Computed values

Crystal; Space group; measured; Method; Cell volume per atom [Å³/atom]
PS; C2/m, no. 12; PS (C2/c): volume = 23.57 Å³/atom (diffraction); HSE06+D3(BJ); 21.0